DFT results

According to r2SCAN, VNbGdN$_4$ in Cmc2$_1$ has an average volume per atom of 11 A^3/atom. At the r2SCAN level, HgNd in Pm$\bar{3}$m shows an average volume per atom of 28 A^3/atom. In the lab, it shows a volume of 26.98 Å³/atom (diffraction). At the PBE level, PtYLiGe in F$\bar{4}$3m shows an enthalpy of formation of -0.8 eV/atom. At the r2SCAN level, CuBiSCl$_2$ in Cmc2$_1$ shows a mass density of 5.66 g/cc, a decomposition energy ΔE$_d$ (compound minus competing phases) of 30 meV atom⁻¹ and a cohesive energy of the solid of 3.06 eV/atom. At the HSE06 level, WMg$_3$N$_4$ in Cmcm shows a calculated E$_g$ (direct) of 4.22 eV. At the PBE level, Ta$_2$TiB$_6$ in P6/mmm shows a calculated band gap of 0.0 eV. At the PBE level, La4Eu3Rh4Te5 in R-3m shows an enthalpy of formation of -1.3 eV/atom. At the PBE0 level, HfMgO$_3$ in R3c shows an average volume per atom of 11 A^3/atom. At the r2SCAN+U level, GaMnF$_6$ in P2/m (remark: the magnetic order is undecided) shows a magnetic moment per atom of 0.5 μ_B/atom. At the r2SCAN level, Pd$_5$CoP in P4/mmm shows an average volume per atom of 15 A^3/atom. At the r2SCAN level, NH$_4$FeS$_2$ in I$\bar{4}$2d shows a largest atomic magnetic moment of 3.38 μ_B, a J$_s$ of 0.00 T and an energetic preference for ferromagnetism over the lowest-lying alternative ordering of -533 meV per magnetic atom. According to r2SCAN+D4, CdXe$_2$Br$_2$ in R$\bar{3}$m has an average volume per atom of 40 A^3/atom. According to PBE+U, Co$_3$O$_5$ in P$\bar{1}$ has a mass density of 5.89 g/cc. At the r2SCAN level, InAuCa in Pnma shows an average volume per atom of 24 A^3/atom. In the lab, it shows a volume of 23.72 Å³/atom (diffraction). According to r2SCAN linear response, FeCaSi in P4/nmm (transition: Néel) has a Curie-Weiss temperature from linear response of -668 K, a magnon bandwidth from linear-response theory of 333 meV and a magnon velocity v$_m$ calculated by the linear-response method of 103.6 km/s. According to PBE, PdCr in Cmcm has a calculated band gap of 0.0 eV. According to PBE, VZrP in Pnma has an average volume per atom of 15 A^3/atom. As measured, it has a volume of 15.39 Å³/atom (diffraction). At the r2SCAN level, Nb$_2$Hf$_2$ScN$_4$ in R$\bar{3}$m shows a bulk modulus K of 251 GPa. According to r2SCAN, V$_2$TaN$_3$ in P$\bar{6}$m2 has an average volume per atom of 9 A^3/atom. According to r2SCAN+U, FeCl$_3$ in R$\bar{3}$c has a mass density of 3.10 g/cc and a decomposition energy ΔE$_d$ (compound minus competing phases) of 82 meV atom⁻¹. Experimentally, FeCl3 (hexagonal, R-3) has a density of 2.9 g/cm³ (298 K). According to r2SCAN+rVV10, KNaB2S4 in P-1 has a bulk modulus K of 27 GPa. According to r2SCAN+rVV10, Cu$_3$PSeS$_3$ in Pmn2$_1$ has an average volume per atom of 18 A^3/atom. At the r2SCAN+U level, AlNiCs$_2$O$_4$ in I$\bar{4}$ shows a largest atomic magnetic moment of 1.98 μ_B, a J$_s$ of 0.00 T and an energetic preference for ferromagnetism over the lowest-lying alternative ordering of -6 meV per magnetic atom. At the r2SCAN level, BeOs$_2$Re$_4$B$_2$ in Pbcn shows an enthalpy of formation of -0.2 eV/atom.